Compound  Space group  Functional  Remark  Result  measured
Co1 Cu1 In2 Se5  P21/c, No. 14  r2SCAN+rVV10  the magnetic order is undecided  max. atomic moment 1.00 Bohr magnetons; saturation magnetisation μ_0M_s 0.00 T; Fermi-level spin polarization magnitude 0.00 %; magnetic energy difference ΔE = E_other − EFM (lowest-energy other order) -3 meV per magnetic atom  -
O6 Ru1 Si2  P21, No. 4  DFT (r2SCAN)  -  max. atomic moment 1.10 Bohr magnetons; saturation magnetisation μ_0M_s 0.00 T; Fermi-level spin polarization magnitude 0.00 %  -
SrTiO  P2/c  DFT (r2SCAN)  -  max. atomic moment 0.77 Bohr magnetons  -
Cu2 Pt1 Ti1  I4/mmm, No. 139  DFT (r2SCAN)  -  max. atomic moment 0.46 Bohr magnetons; saturation magnetisation μ_0M_s 0.00 T; Fermi-level spin polarization magnitude 0.00 %; magnetic energy difference ΔE = E_other − EFM (lowest-energy other order) -5 meV per magnetic atom  -
VCo  Pm-3m  r2SCAN+rVV10  -  max. atomic moment 1.55 Bohr magnetons; saturation magnetisation μ_0M_s 0.96 T; Fermi-level spin polarization magnitude 63 %; magnetic energy difference ΔE = E_other − EFM (lowest-energy other order) 78 meV per magnetic atom  -
B1 Y5  Cmcm, No. 63  DFT (r2SCAN)  the magnetic order is undecided  max. atomic moment 0.41 Bohr magnetons; saturation magnetisation μ_0M_s 0.20 T; Fermi-level spin polarization magnitude 3 %; magnetic energy difference ΔE = E_other − EFM (lowest-energy other order) 0.0 meV per magnetic atom  -
O14 Sr6  C2/m, No. 12  DFT (r2SCAN)  the magnetic order is undecided  max. atomic moment 0.30 Bohr magnetons; saturation magnetisation μ_0M_s 0.07 T; Fermi-level spin polarization magnitude 100 %  -
Fe1 Lu1 O3  P63cm, No. 185  r2SCAN+U  -  max. atomic moment 3.86 Bohr magnetons; saturation magnetisation μ_0M_s 0.00 T; magnetic energy difference ΔE = E_other − EFM (lowest-energy other order) -144 meV per magnetic atom  ordered moment = 2.84 μB (for Fe, 6 K, neutron diffraction); Fe1 Lu1 O3 (orthorhombically distorted perovskite, Pnma): saturation magnetisation = 0.0119 T
Al1 B1 Fe1 Pd6  P4/n, No. 85  DFT (r2SCAN)  -  max. atomic moment 3.54 Bohr magnetons; saturation magnetisation μ_0M_s 0.00 T; Fermi-level spin polarization magnitude 0.00 %; magnetic energy difference ΔE = E_other − EFM (lowest-energy other order) -11 meV per magnetic atom  -
Co3 Nb1 P2  Pmmn, No. 59  r2SCAN+rVV10  -  max. atomic moment 1.38 Bohr magnetons; saturation magnetisation μ_0M_s 0.26 T; Fermi-level spin polarization magnitude 44 %; magnetic energy difference ΔE = E_other − EFM (lowest-energy other order) 5 meV per magnetic atom  -
Hf1 O3 V1  R3c, No. 161  r2SCAN+U  -  max. atomic moment 2.16 Bohr magnetons; saturation magnetisation μ_0M_s 0.00 T; magnetic energy difference ΔE = E_other − EFM (lowest-energy other order) -37 meV per magnetic atom  -
Hf1 Mn1 Mo2  C2, No. 5  DFT (r2SCAN)  -  max. atomic moment 3.54 Bohr magnetons; saturation magnetisation μ_0M_s 0.00 T; Fermi-level spin polarization magnitude 0.00 %; magnetic energy difference ΔE = E_other − EFM (lowest-energy other order) -208 meV per magnetic atom  -
SrCaMoTe4  Pbam  DFT (r2SCAN)  -  max. atomic moment 2.09 Bohr magnetons; saturation magnetisation μ_0M_s 0.11 T; Fermi-level spin polarization magnitude 73 %; magnetic energy difference ΔE = E_other − EFM (lowest-energy other order) 10 meV per magnetic atom  -
NiPd2O3  P42/mmc  r2SCAN+U  the magnetic order is undecided  max. atomic moment 1.59 Bohr magnetons; saturation magnetisation μ_0M_s 0.10 T; Fermi-level spin polarization magnitude 53 %; magnetic energy difference ΔE = E_other − EFM (lowest-energy other order) -17 meV per magnetic atom  -
Al2 Hf1 Mn4 Nb1  P4/mmm, No. 123  DFT (r2SCAN)  -  max. atomic moment 3.22 Bohr magnetons; saturation magnetisation μ_0M_s 1.01 T; Fermi-level spin polarization magnitude 22 %; magnetic energy difference ΔE = E_other − EFM (lowest-energy other order) 16 meV per magnetic atom  -
Co4 La1 Ru1  P-6m2, No. 187  DFT (r2SCAN)  -  max. atomic moment 2.03 Bohr magnetons; saturation magnetisation μ_0M_s 1.04 T; Fermi-level spin polarization magnitude 70 %; magnetic energy difference ΔE = E_other − EFM (lowest-energy other order) 35 meV per magnetic atom  -
TiSi2O5  C2/m  r2SCAN+U  -  max. atomic moment 0.99 Bohr magnetons; saturation magnetisation μ_0M_s 0.00 T; magnetic energy difference ΔE = E_other − EFM (lowest-energy other order) -174 meV per magnetic atom  -
Cu3 Ga1 Mn6  P4/nmm, No. 129  DFT (r2SCAN)  -  max. atomic moment 3.78 Bohr magnetons; saturation magnetisation μ_0M_s 0.00 T; Fermi-level spin polarization magnitude 0.00 %; magnetic energy difference ΔE = E_other − EFM (lowest-energy other order) -237 meV per magnetic atom  -
In2 N3 Y1  P3m1, No. 156  DFT (r2SCAN)  the magnetic order is undecided  max. atomic moment 0.23 Bohr magnetons; saturation magnetisation μ_0M_s 0.00 T; Fermi-level spin polarization magnitude 61 %; magnetic energy difference ΔE = E_other − EFM (lowest-energy other order) 4 meV per magnetic atom  -
CoHf2O5  Cmc21  r2SCAN+U  -  max. atomic moment 2.48 Bohr magnetons; saturation magnetisation μ_0M_s 0.00 T; magnetic energy difference ΔE = E_other − EFM (lowest-energy other order) -6 meV per magnetic atom  -
VMo2Cr  P4/nmm  DFT (r2SCAN)  -  max. atomic moment 2.78 Bohr magnetons; saturation magnetisation μ_0M_s 0.00 T; Fermi-level spin polarization magnitude 0.00 %  -
Nb2 O3 V1  P4/mmm, No. 123  DFT (r2SCAN)  -  max. atomic moment 1.29 Bohr magnetons; saturation magnetisation μ_0M_s 0.00 T; Fermi-level spin polarization magnitude 0.00 %; magnetic energy difference ΔE = E_other − EFM (lowest-energy other order) -5 meV per magnetic atom  -
CrAuAl2  P4/mmm  DFT (r2SCAN)  -  max. atomic moment 3.08 Bohr magnetons; saturation magnetisation μ_0M_s 0.00 T; Fermi-level spin polarization magnitude 0.00 %; magnetic energy difference ΔE = E_other − EFM (lowest-energy other order) -93 meV per magnetic atom  -
Er1 Mn2  P63/mmc, No. 194  DFT (r2SCAN)  4f moments left out  max. atomic moment 3.83 Bohr magnetons; saturation magnetisation μ_0M_s 0.00 T; Fermi-level spin polarization magnitude 0.00 %; magnetic energy difference ΔE = E_other − EFM (lowest-energy other order) -271 meV per magnetic atom  saturation moment per atom = 2.62 μB (C14 (MgZn2 type))
iron vanadate (FeVO4)  Cc, No. 9  r2SCANh  -  max. atomic moment 3.86 Bohr magnetons; saturation magnetisation μ_0M_s 0.00 T; magnetic energy difference ΔE = E_other − EFM (lowest-energy other order) -126 meV per magnetic atom  FeVO4 (P-1): ordered moment = 4.51 μB (for Fe, the largest of three sites, along the ellipse's major axis, at 2 K, by neutron diffraction)
NiAs-type iron monoantimonide  P63/mmc, No. 194  DFT (r2SCAN)  -  max. atomic moment 2.51 Bohr magnetons; saturation magnetisation μ_0M_s 0.00 T; Fermi-level spin polarization magnitude 0.00 %; magnetic energy difference ΔE = E_other − EFM (lowest-energy other order) -65 meV per magnetic atom  -
Ba3 O12 Re2 Sr1 Ti2  Pn-3m, No. 224  DFT (r2SCAN)  -  max. atomic moment 1.16 Bohr magnetons; saturation magnetisation μ_0M_s 0.00 T; magnetic energy difference ΔE = E_other − EFM (lowest-energy other order) -187 meV per magnetic atom  -
GdTiO3  Cmcm  r2SCAN+U  -  max. atomic moment 6.86 Bohr magnetons; saturation magnetisation μ_0M_s 0.00 T; magnetic energy difference ΔE = E_other − EFM (lowest-energy other order) -30 meV per magnetic atom  GdTiO3 (Pnma): saturation moment per atom = 1.216 μB (single crystal, 5 K, vibrating-sample magnetometry at 9 T)
Ba1 Co2 O3  Fdd2, No. 43  r2SCANh  -  max. atomic moment 2.43 Bohr magnetons; saturation magnetisation μ_0M_s 0.00 T; magnetic energy difference ΔE = E_other − EFM (lowest-energy other order) -32 meV per magnetic atom  -
Fe4 La8 N12 P3 S1 Ti4  P4mm, No. 99  DFT (r2SCAN)  -  max. atomic moment 2.59 Bohr magnetons; saturation magnetisation μ_0M_s 0.00 T; Fermi-level spin polarization magnitude 0.00 %; magnetic energy difference ΔE = E_other − EFM (lowest-energy other order) -226.8 meV per magnetic atom  -
Li3FeN2  Ibam  hybrid DFT (HSE06)  -  max. atomic moment 3.38 Bohr magnetons; saturation magnetisation μ_0M_s 0.00 T  -
Ca3 Ir1 O5  P4/mmm, No. 123  DFT (r2SCAN)  -  max. atomic moment 1.01 Bohr magnetons; saturation magnetisation μ_0M_s 0.00 T; Fermi-level spin polarization magnitude 0.00 %; magnetic energy difference ΔE = E_other − EFM (lowest-energy other order) -55 meV per magnetic atom  -